DFT results

BaPbTi2O6 (I4mm) by GGA-PBE -> alloy formation enthalpy from the P4mm parent compounds BaTiO3 and PbTiO3 1.339 meV/atom
(11-20) ordered Ga0.4Al0.6Sb surface (Cm), slab thickness = 6.5 Å by r2SCAN meta-GGA -> γ_surf 0.64 J/m^2
SnSi11 (C2) by GFN1-xTB (tight binding) (remark: doubtful: the gap is so narrow that the bands may be inverted) -> me* 0.34 mₑ
(110) ordered K0.5Na0.5H surface (P4/mmm), slab thickness = 10.3 Å by GGA-PBEsol -> computed minimum direct band gap 2.910 eV
(110) B2 TiCo surface, slab thickness = 10.5 Å by r2SCAN meta-GGA (remark: doubtful: it includes the strain energy of another functional's geometry) -> γ_surf 2.28 J/m^2
(100) ordered Ge0.5Si0.5O2 surface (Pmn2_1), slab thickness = 8.4 Å by DFT-LDA -> valence band maximum below the vacuum level 7.16 eV
(110) CsCl-type LaHg surface, slab thickness = 11.1 Å by r2SCAN meta-GGA -> computed band-gap energy 0.00 eV
tin (P6/mmm) by SevenNet-l3i5 (machine-learned potential) -> cell volume per atom 28.7 A^3/atom [experiment: Sn (I41/amd): volume 27.06 Å³/atom (298 K, diffraction)]
(110) CoNi2Cu surface (Pmm2), slab thickness = 4.0 Å by WC (remark: doubtful: it includes the strain energy of another functional's geometry) -> γ_surf 2.41 J/m^2
(11-20) hexagonal lanthanum oxysulfide surface, slab thickness = 8.1 Å by optB86b-vdW (remark: doubtful: it includes the strain energy of another functional's geometry) -> γ_surf 1.11 J/m^2
germanium monoxide (P4/nmm), two-dimensional (2D) nanosheet, 2L by r2SCAN+rVV10 -> me* 0.37 mₑ
Ga2AlSbAs2 (Imm2), (100) surface, 4.1 Å film by GGA-PBEsol -> valence band maximum below the vacuum level 5.00 eV